HISS run on Bi2CuU(100) surface [P4/nmm], 6.8 Å thick (remark: not the ground state) finished: work function φ = 4.13 eV
LDA run on CrCoP2(001) surface [P2_1/m], 5.8 Å thick finished: magnetic moment per atom = 0.26 μB/atom
r²SCAN run on Ni5Pd4Co2 [C2/m] finished: magnetic moment per atom = 0.83 μB/atom
HSE run on ordered Hf1.5Zr0.5CSn [P3m1] finished: theoretical E_g = 0.00 eV
GGA-PBEsol run on Ti2CaO4 [Cmcm], Gd incorporated on the Ti sublattice (Gd_Ti), substitution level 1/12 finished: lattice parameter a = 3.045 angstrom, lattice constant b = 9.812 angstrom, unit-cell edge length c = 10.11 angstrom, avg. dopant–NN distance (6 neighbors) = 2.234 angstrom, change in cell volume per atom = 2.839 %
AM05 run on In2Al3N5 [C2] finished: theoretical E_g = 2.01 eV
r²SCAN run on Cu10MoV [C2/m] (remark: doubtful: the cell and its end members may not have kept one structure) finished: energy relative to the composition-weighted average of VCu5 and MoCu5 in their Cmmm forms = 9.696 meV per atom
GGA-PBEsol run on AgNaC2(110) surface [P4/mmm], 10.5 Å thick finished: ionisation energy = 5.31 eV
GGA-PBEsol run on GaNiRhMn [F-43m] finished: DOS near E_F (about ±0.4 eV) = 0.585 states/eV per atom, spin polarization near the Fermi level = -12.86 %, highest spin moment of any atom = 3.476 μB
GGA-PBEsol run on Sn3GeSi2 [I-4m2], neutral O interstitial, 30-atom cell, from the pure elements finished: ΔE_f = -2.27 eV
SOGGA11 run on Ti4CO5 [P-1] finished: DOS near E_F (about ±0.4 eV) = 0.405 states/eV per atom
PET-OMAD-S (machine-learned potential) run on GaRhCaSr [R3m] (remark: without LO-TO splitting) finished: ω_max(Γ) = 237 cm⁻¹
PBEsol+DMFT run on CdNi4Lu [F-43m] finished: long-time d-shell moment in the paramagnet (maximum over sites) = 0.119 μB, maximum instantaneous local moment of a d shell = 0.999 μB, quasi-particle mass in units of the bare band mass = 1.603
LDA run on Al3NiFe2 [P4/mmm] finished: DOS near E_F (about ±0.4 eV) = 0.869 states/eV per atom, spin polarization near the Fermi level = -21.26 %, highest spin moment of any atom = 0.307 μB
r²SCAN run on Ir4ScSr2Ge3 [P-4m2] finished: lattice parameter a = 4.209 angstrom, unit-cell edge length c = 10.92 angstrom
HSE run on YSO(110) surface [Cmce], 7.7 Å thick finished: nearest-neighbor distance averaged over all atoms = 2.111 angstrom, z_max − z_min of the slab's atomic positions = 7.256 angstrom, shortest nearest-neighbor distance = 2.033 angstrom
r2SCANh run on LiLa2FeO6 [R-3], Ir substituting for Fe, 1 in 4 (remark: not the ground state; doubtful) finished: theoretical largest gap near E_F = 0.974 eV
SOGGA run on GaRh2La2 [Cmce] (remark: doubtful: it includes the strain energy of another functional's geometry) finished: ΔE_f = -0.72 eV atom⁻¹
HSE run on MgCu2SiS4 [I-42m], (100) surface, 13.4 Å film finished: theoretical min. direct gap = 2.493 eV [measured: bulk MgCu2SiS4 (Pmn21): band gap 3.2 eV (powder, UV/Vis/NIR diffuse reflectance)]
evGW0@r2SCAN run on ordered GaAs0.8Sb0.2 [I-4], neutral As self-interstitial (As_i), calculated in a cell of 40 atoms finished: theoretical largest gap near E_F = 0.521 eV, theoretical energy separation between the highest filled and lowest empty states = 0.521 eV
r²SCAN run on TaNb4CN4 [I4mm], (110) surface, 4.4 Å film finished: γ_surf = 1.34 J m⁻²
r2SCAN+SOC run on Si4C [I41/amd] finished: DOS near E_F (about ±0.4 eV) = 0.081 states/eV per atom
GGA-PBEsol run on HgGe2S2(11-20) surface [R-3m], 3.6 Å thick finished: γ_surf = 0.39 J m⁻²
HSE run on La2PtCuGe4 [Amm2], (010) surface, 10.9 Å film finished: theoretical E_g = 0.00 eV
GGA-PBEsol run on Ga2Pt2ScCa(11-20) surface [P-3m1], 6.6 Å thick finished: work function φ = 3.70 eV
r²SCAN run on Ga4PdRh2Y(11-20) surface [R-3m], 6.3 Å thick finished: work function φ = 4.34 eV
r²SCAN run on Ag4Al [C2/m], Zn substituting for Ag, 1 in 24 finished: substitution energy E_sub = -0.04 eV
HSE run on AgYS2(11-20) surface [P3m1], 4.0 Å thick finished: ionisation energy = 6.19 eV
MACE-MPA-0 (machine-learned potential) run on In6IrSe2S [P1], Te incorporated on the Se sublattice (Te_Se) (5-fold site), substitution level 1/6 finished: substitution energy E_sub = 0.36 eV
r²SCAN run on PtBaGe(001) surface [P2_13], 13.5 Å thick finished: DOS near E_F (about ±0.2 eV) = 0.389 states/eV per atom
r²SCAN run on Pt5Co2Mn [Fmm2] finished: magnetic moment per atom = 1.24 μB/atom
TASK run on MgRa2Sb2 [Ibam], Sn incorporated on the Sb sublattice (Sn_Sb), substitution level 1/12 finished: net spin magnetization integrated over the cell = 1.031 μB, highest spin moment of any atom = 0.287 μB